First-principles data

rev-vdW-DF2 predicts that alpha-V2O5 [Pmmn] has a calculated band gap of 1.74 eV. When it is measured, the optical gap is 2.31 eV (powder, diffuse reflectance). r2SCAN-L predicts that CdGe2 [R-3m] has a calculated band gap of 0.00 eV. LDA predicts that AlPd2Pt2 [I4/mmm] (+1% uniaxial strain along [100]) has a calculated band gap of 0.00 eV. r2SCAN predicts that Pd6TiY [Pmm2] has a calculated band gap of 0.00 eV.